DFT results

Zr2CSn MAX phase [P6_3/mmc], chlorine at the carbon position, 1 out of 8 by PBEsol (remark: doubtful: it includes the strain energy of another functional's geometry) -> substitution energy 1.29 eV
GaV4S8 [F-43m], (001) slab, thickness t = 4.8 Å by PBEsol -> ionisation energy 5.24 eV
In5AlY2 [I4/mmm] by PBE -> density of states within about 0.4 eV of the Fermi energy 0.424 states/eV per atom, Hill-averaged shear modulus GH 26.15 GPa, Hill Young's modulus EH 67.86 GPa, frequency of the highest optical mode at Γ in the computed cell 195.8 cm-1, energy relative to the composition-weighted average of YAl3 and YIn3 in their Pm-3m forms 29.43 meV per atom, ν (Hill average) 0.297
LiCuAg6O4 [I222] by PBE -> ΔEf -0.36 eV atom⁻¹
NiCo2Si6 [P-3m1], (11-20) slab, thickness t = 7.5 Å by LDA -> density of states within about 0.2 eV of the Fermi energy 0.515 states/eV per atom
Hf3S2Se2Te2 [C2/m] by rev-vdW-DF2 -> density of states within about 0.2 eV of the Fermi energy 0.171 states/eV per atom
GaIn3Br3 [Pm-3m], tin at the gallium position, 1 out of 4 by r2SCAN -> substitution energy -0.66 eV
B2 FeAl by PBEsol -> density of states within about 0.2 eV of the Fermi energy 1.082 states/eV per atom, average Fermi velocity 3.207 10⁵ m/s, spin polarization near EF -73.36 %, highest spin magnetic moment among all atomic sites 0.686 Bohr magnetons [measured: ordered moment = 0 μB (for Fe)]
ZrHfSe3Te [Pm] by PBEsol (remark: doubtful: it includes the strain energy of another functional's geometry) -> ΔEf -1.21 eV atom⁻¹
Sb2SeTe2 [R3m], two-dimensional structure, 2-layer-thick film by r²SCAN+D4 -> calculated bandgap energy 0.49 eV [measured: bulk Sb2SeTe2 (alloy, R-3m): band gap = 0.38 eV (4.2 K, infrared transmission)]
Ga5P2As3 [R3m], (11-20) surface, 4.0 Å film by PBE -> calculated bandgap energy 1.67 eV [measured: bulk GaAs0.6P0.4 (alloy, F-43m): band gap = 1.91 eV (300 K)]
Si4H, two-dimensional structure, outermost H replaced by Cl by HSE06@PBE -> calculated bandgap energy 1.50 eV
W2S3Se [C2/m], two-dimensional structure, 1L nanosheet by PBE0@PBE (remark: doubtful) -> E_vac − E_CBM 2.85 eV
MoW2TeO12 [P1] by MACE-MPA-0 (machine-learned potential) -> Debye temperature ΘD from the average sound velocity 494.5 K
SrBa3 [Fm-3m], neutral barium vacancy (next to 8 Ba), in the barium-rich limit, using a cell of 32 atoms by PET-OMat-S (machine-learned potential) -> formation energy 0.71 eV
Hf3ZrS8 [P-3m1], Y substituting for Hf (site 1 of 2), 1 in 9 by rVV10 (remark: doubtful) -> calculated maximum gap around the Fermi energy 0.566 eV
Al4GaSc3N8 [R-3m], neutral nitrogen vacancy (next to 3 Al, 1 Ga and 2 Sc), supercell of 32 atoms by PBE -> calculated maximum gap around the Fermi energy 0.981 eV, calculated highest occupied to lowest unoccupied eigenvalue gap 0.000 eV
MoSSe [P6_3mc], two-dimensional structure, 3-layer-thick film by PBE+D3(BJ) -> mean distance to the closest neighbouring atom 2.446 Å, thickness between the outermost atoms 15.69 Å, mean interlayer distance 6.221 Å
Nb2TaCN2 [Immm], (001) slab, thickness t = 9.5 Å by PET-MAD-S 1.6 (machine-learned potential) -> surface formation energy 1.82 J/m²
MoVS2Se2 [P-6m2], neutral selenium vacancy, 24-atom simulation cell, with respect to the elemental phases by optB88-vdW (remark: doubtful: it includes the strain energy of another functional's geometry) -> formation energy 1.87 eV
alpha-LiFeO2-type lithium indium oxide, titanium at the indium position, doped with 12.5% titanium by r2SCAN (remark: doubtful) -> total spin moment ms of the cell 0.393 Bohr magnetons, highest spin magnetic moment among all atomic sites 0.368 Bohr magnetons
Nb2MoWSe8, sheet by PBEsol -> WF 5.48 eV
monoclinic barium bismuthate [C2/m] by PBE -> density of states within about 0.4 eV of the Fermi energy 0.069 states/eV per atom
Ag3Na5Se4 [P-43m] by PBEsol -> compression modulus 42 GPa